First-principles data

crystal	symmetry	case	method	mean atomic volume [Å³ per atom]	expt.
β-CsBiS2	P21/c	-	r²SCAN+rVV10	33.2	-
Ca2BiF	P21/c	-	r²SCAN+rVV10	26.2	-
PbAuBr3	P21/c	-	r²SCAN+rVV10	30.0	-
Li3BiO3	R-3	-	r2SCAN	13.3	Li3BiO3 (P-1): volume 12.51 Å³/atom (diffraction)
BaMgBiF	P4/nmm	-	r2SCAN	26.9	-
Al2O2Te	Cmmm	-	r2SCAN	24.8	-
Co2PtCu	R-3m	-	r2SCAN	12.2	-
Ti3ZnC	Pm-3m	-	r2SCAN	14.3	-
CsMo2As2	I4/mmm	no spin	r²SCAN+rVV10	24.0	-
thiogallate-type CdAl2S4	-	-	HSE06+D3	21.8	volume 22.82 Å³/atom (diffraction)
Te2SO7	Pmn21	-	r²SCAN+D4	14.4	volume 14.33 Å³/atom (diffraction)
Ni4SiP	Pmc21	-	r2SCAN	11.0	-